r2SCAN+U predicts that Cr7IrNb8O32 in P-1 has a V/N of 11 Å³ per atom. r2SCAN+U+rVV10 gives Ca₂Ni₅O₁₂ in #2 a V/N of 11 Å³ per atom. r2SCAN+rVV10 predicts that Na₂MgHfTe₄ in #10 has a V/N of 28 Å³ per atom. r2SCAN+rVV10 predicts that Sr2LaN2 in R-3m has a V/N of 25 Å³ per atom. DFT (r2SCAN) gives MnFeSb in F-43m a V/N of 18 Å³ per atom. DFT (r2SCAN) gives RePt in #187 a V/N of 15 Å³ per atom. DFT-PBEsol gives Ba₃Pd₂ in #194 a V/N of 34 Å³ per atom. rev-vdW-DF2 gives PtTe in #166 a V/N of 23 Å³ per atom. In experiments on PtTe (R-3m), the volume is 22.65 Å³/atom (diffraction). DFT (r2SCAN) predicts that Cu₂HgSiTe₂S₂ in #5 has a V/N of 23 Å³ per atom. DFT (r2SCAN) predicts that Nb₂₄C₁₉O in #3 (spin polarization neglected) has a V/N of 12 Å³ per atom. DFT (r2SCAN) gives Co₃GeSi₂ in #191 a V/N of 13 Å³ per atom. r2SCAN+U gives Cr₅O₁₂ in #230 a V/N of 13 Å³ per atom. r2SCAN+rVV10 predicts that AsS₃ in #5 has a V/N of 27 Å³ per atom. DFT (r2SCAN) predicts that Y₅MnGa₃ in #193 has a V/N of 25 Å³ per atom. HSE06+D3 gives boron monosulfide in #160 a V/N of 13 Å³ per atom. r2SCAN+rVV10 predicts that Sc₄MgAs₄Te in #129 has a V/N of 21 Å³ per atom. DFT (r2SCAN) predicts that Cr₃SnC₆SbTe₂ in #11 has a V/N of 19 Å³ per atom. r2SCAN+rVV10 predicts that Sr₂ZnP₂ in #36 has a V/N of 25 Å³ per atom. DFT (r2SCAN) gives LiGdAg₃Ir₃(SO₄)₈ in #5 a V/N of 13 Å³ per atom. r2SCAN+rVV10 predicts that GdBi31O16Se32 in P1 has a V/N of 24 Å³ per atom. DFT (r2SCAN) gives Mo₆Ru₃PtN₂ in #187 a V/N of 13 Å³ per atom. DFT (r2SCAN) gives Th2Fe2Cl in P63/mmc a V/N of 24 Å³ per atom. r2SCAN+rVV10 predicts that Cs₅As₃O₁₀ in #5 has a V/N of 22 Å³ per atom. DFT (r2SCAN) predicts that Rb₆Cu₃MnTa₂Se₄S₈ in #70 has a V/N of 29 Å³ per atom. DFT (r2SCAN) gives CoPt5P in P4/mmm a V/N of 15 Å³ per atom. DFT (r2SCAN) predicts that Nd₃SiN₃ in #11 has a V/N of 17 Å³ per atom. r2SCAN+rVV10 predicts that InGa₇O₁₁F₂ in #12 has a V/N of 11 Å³ per atom. DFT (r2SCAN) gives Ta₃Ru₂P₂ in #123 a V/N of 16 Å³ per atom. vdW-DF3-opt2 predicts that AlTi₂S₆ in #162 has a V/N of 19 Å³ per atom. DFT (r2SCAN) predicts that K₂BaAuBO₃ in #194 has a V/N of 23 Å³ per atom. r2SCAN+rVV10 gives ZrBr2 in P-1 a V/N of 28 Å³ per atom. DFT (r2SCAN) gives K₂La₄O₄Te₃ in #139 a V/N of 25 Å³ per atom.